Calculated properties

| Formula | Space group | Case | Method | Remark | Result | experiment |
|---|---|---|---|---|---|---|
| Ga$_{7}$InS$_{4}$Se$_{4}$ | Pm | neutral vacant S site (site 2 of 4), 32-atom cell | PBEsol0 | - | calculated widest DOS gap near the Fermi level E$_{F}$ 1.438 eV; calculated HOMO-LUMO energy gap ΔE$_{HL}$ 1.438 eV | - |
| AsB$_{4}$P$_{2}$Sb | P$\bar{4}$m2 | - | hybrid DFT (HSE06) | - | calculated widest DOS gap near the Fermi level E$_{F}$ 1.338 eV; calculated HOMO-LUMO energy gap ΔE$_{HL}$ 1.338 eV | - |
| Hf$_{2}$N$_{2}$O$_{3}$Ti | Amm2 | neutral Hf-on-Ti antisite, 48-atom cell | DFT (r2SCAN) | - | calculated widest DOS gap near the Fermi level E$_{F}$ 2.422 eV; calculated HOMO-LUMO energy gap ΔE$_{HL}$ 2.422 eV | - |
| zinc molybdenum oxide (Zn$_{3}$Mo$_{2}$O$_{9}$) | P2$_{1}$/m | Zn-site Ge (site 2 of 3), 1 in 6 | DFT (LDA) | - | calculated widest DOS gap near the Fermi level E$_{F}$ 2.428 eV; calculated HOMO-LUMO energy gap ΔE$_{HL}$ 2.428 eV | - |
| At$_{3}$Cd | C2 | At-site Br (site 1 of 4), 1 in 24 | HISS | - | calculated widest DOS gap near the Fermi level E$_{F}$ 2.610 eV; calculated HOMO-LUMO energy gap ΔE$_{HL}$ 2.610 eV | - |
| Ge$_{2}$S$_{3}$Se$_{5}$Sn$_{2}$ | P3m1 | - | HSE06+D3(BJ) | - | calculated widest DOS gap near the Fermi level E$_{F}$ 0.495 eV; calculated HOMO-LUMO energy gap ΔE$_{HL}$ 0.495 eV | - |
| As$_{2}$Ge$_{2}$Te$_{5}$ | P$\bar{3}$m1 | Te-site Re (next to 3 As), 1 in 20 | r2SCAN+rVV10 | - | calculated widest DOS gap near the Fermi level E$_{F}$ 0.447 eV; calculated HOMO-LUMO energy gap ΔE$_{HL}$ 0.000 eV | - |
| Ca3C3Cl2 | Cmcm | B substituting for C (4-fold site), 8.33% B | HSE12 | doubtful: a hybrid seldom loses a moment, so this one has probably kept a false state from its start | calculated widest DOS gap near the Fermi level E$_{F}$ 1.849 eV; calculated HOMO-LUMO energy gap ΔE$_{HL}$ 0.000 eV; total spin magnetic moment of the cell 0.000 μB; highest spin moment of any atom 0.000 μB | - |
| ilmenite-type MgGeO3 | R-3 | - | hybrid DFT (HSE06) | - | calculated widest DOS gap near the Fermi level E$_{F}$ 5.938 eV; calculated HOMO-LUMO energy gap ΔE$_{HL}$ 5.938 eV | MgGeO3 (Pbca): optical gap 5.68 eV (polycrystal, 295 K, diffuse reflectance) |
| La2W2O9 | P-1 | Te substituting for W (6-fold site), 1 in 4 | DFT-PBEsol | - | calculated widest DOS gap near the Fermi level E$_{F}$ 2.971 eV; calculated HOMO-LUMO energy gap ΔE$_{HL}$ 2.971 eV | - |
| lithium neptunium oxide (Li$_{4}$NpO$_{5}$) | I4/m | neutral vacant O site (next to 5 Li and 1 Np), 30-atom cell | EV93 | - | calculated widest DOS gap near the Fermi level E$_{F}$ 1.217 eV; calculated HOMO-LUMO energy gap ΔE$_{HL}$ 0.000 eV | - |
| indium gallium aluminum nitride (In$_{2}$GaAl$_{3}$N$_{6}$) | R3 | - | r2SCAN-L | - | calculated widest DOS gap near the Fermi level E$_{F}$ 1.721 eV; calculated HOMO-LUMO energy gap ΔE$_{HL}$ 1.721 eV | - |
| rubidium sodium copper arsenide (RbNaCuAs) | P2$_{1}$/m | - | hybrid DFT (HSE06) | - | calculated widest DOS gap near the Fermi level E$_{F}$ 1.468 eV; calculated HOMO-LUMO energy gap ΔE$_{HL}$ 1.468 eV | - |
| magnesium cadmium zinc selenide (MgCd$_{3}$Zn$_{2}$Se$_{6}$) | P3m1 | - | DFT (r2SCAN) | - | calculated widest DOS gap near the Fermi level E$_{F}$ 1.360 eV; calculated HOMO-LUMO energy gap ΔE$_{HL}$ 1.360 eV | - |
| lithium silver aluminum sulfide (LiAgAl$_{2}$S$_{4}$) | I$\bar{4}$ | - | hybrid DFT (HSE06) | - | calculated widest DOS gap near the Fermi level E$_{F}$ 3.912 eV; calculated HOMO-LUMO energy gap ΔE$_{HL}$ 3.912 eV | - |
| scandium indium gallium nitride (Sc$_{3}$In$_{3}$Ga$_{2}$N$_{8}$) | Cm | - | hybrid DFT (HSE06) | - | calculated widest DOS gap near the Fermi level E$_{F}$ 2.283 eV; calculated HOMO-LUMO energy gap ΔE$_{HL}$ 2.283 eV | - |
| PbZrO3 | Pbam | Ag substituting for Pb (8-fold site), 1 in 8 | hybrid DFT (HSE06) | - | calculated widest DOS gap near the Fermi level E$_{F}$ 3.119 eV; calculated HOMO-LUMO energy gap ΔE$_{HL}$ 0.772 eV; total spin magnetic moment of the cell 1 μB; highest spin moment of any atom 0.237 μB | - |
| ordered Hg$_{0.5}$Zn$_{0.5}$S | Pna2$_{1}$ | S-site P (site 1 of 2), 1 in 16 | hybrid DFT (HSE06) | doubtful: the run may have ended in a false, metastable or unconverged electronic or spin state | calculated widest DOS gap near the Fermi level E$_{F}$ 1.521 eV | - |
| CaFO | C2/m | - | hybrid DFT (HSE06) | - | calculated widest DOS gap near the Fermi level E$_{F}$ 5.835 eV; calculated HOMO-LUMO energy gap ΔE$_{HL}$ 5.835 eV | - |
| monoclinic tungsten(VI) oxide | P2$_{1}$/c | - | hybrid DFT (HSE06) | - | calculated widest DOS gap near the Fermi level E$_{F}$ 3.002 eV; calculated HOMO-LUMO energy gap ΔE$_{HL}$ 3.002 eV | band gap 2.8 eV (monoclinic) |
| F$_{2}$HLi | R$\bar{3}$m | neutral vacant F site, 32-atom cell | PBEsol0 | - | calculated widest DOS gap near the Fermi level E$_{F}$ 4.840 eV; calculated HOMO-LUMO energy gap ΔE$_{HL}$ 4.840 eV; total spin magnetic moment of the cell 1 μB; highest spin moment of any atom 0.317 μB | - |
| calcium gallium oxide (Ca$_{2}$Ga$_{2}$O$_{5}$) | Ima2 | Ga-site Cu (6-fold site), 1 in 8 | hybrid DFT (HSE06) | - | calculated widest DOS gap near the Fermi level E$_{F}$ 2.422 eV; calculated HOMO-LUMO energy gap ΔE$_{HL}$ 2.422 eV | - |
| Cd$_{7}$SeTe$_{7}$Zn | R3m | - | rev-vdW-DF2 | - | calculated widest DOS gap near the Fermi level E$_{F}$ 0.294 eV; calculated HOMO-LUMO energy gap ΔE$_{HL}$ 0.294 eV | - |
| chalcopyrite zinc silicon arsenide | - | Si-site Co, 1 in 10 | hybrid DFT (HSE06) | doubtful | calculated widest DOS gap near the Fermi level E$_{F}$ 1.108 eV | undoped ZnSiAs2 (chalcopyrite, I-42d): band gap 1.7 eV (300 K, direct) |
| KScIn2Br6 | R3 | - | RS-DDH | - | calculated widest DOS gap near the Fermi level E$_{F}$ 4.278 eV; calculated HOMO-LUMO energy gap ΔE$_{HL}$ 4.278 eV | - |
| AlAsSe$_{3}$ | C2/m | - | HISS | - | calculated widest DOS gap near the Fermi level E$_{F}$ 1.870 eV; calculated HOMO-LUMO energy gap ΔE$_{HL}$ 1.870 eV | - |
| titanium vanadium oxide (Ti$_{2}$VO$_{6}$) | P4$_{2}$/mnm | neutral H interstitial, 36-atom cell | optB88-vdW+U | doubtful | calculated widest DOS gap near the Fermi level E$_{F}$ 1.361 eV | - |
| AsS$_{2}$ | P2$_{1}$ | As-site Ga (site 3 of 4), 1 in 8 | evGW@r2SCAN | - | calculated widest DOS gap near the Fermi level E$_{F}$ 2.692 eV; calculated HOMO-LUMO energy gap ΔE$_{HL}$ 2.692 eV | - |
| RbK2Bi | Fm-3m | - | PBEsol+D3 | - | calculated widest DOS gap near the Fermi level E$_{F}$ 0.250 eV; calculated HOMO-LUMO energy gap ΔE$_{HL}$ 0.250 eV | - |
| Ag2PbSnCl6 | R3 | - | PBE0 | - | calculated widest DOS gap near the Fermi level E$_{F}$ 4.827 eV; calculated HOMO-LUMO energy gap ΔE$_{HL}$ 4.827 eV | - |
| lanthanum yttrium lutetium oxide (La$_{2}$Y$_{2}$Lu$_{2}$O$_{9}$) | P$\bar{3}$m1 | Y-site Hf, 1 in 6 | hybrid DFT (HSE06) | doubtful: two programs disagree under PBEsol | calculated widest DOS gap near the Fermi level E$_{F}$ 3.704 eV; total spin magnetic moment of the cell 1 μB | - |
| lithium hexafluorotitanate | P4$_{2}$/mnm | F-site O (site 1 of 2), 4.17% O | GW (G0W0 from r2SCAN) | - | calculated widest DOS gap near the Fermi level E$_{F}$ 4.962 eV; calculated HOMO-LUMO energy gap ΔE$_{HL}$ 4.962 eV | - |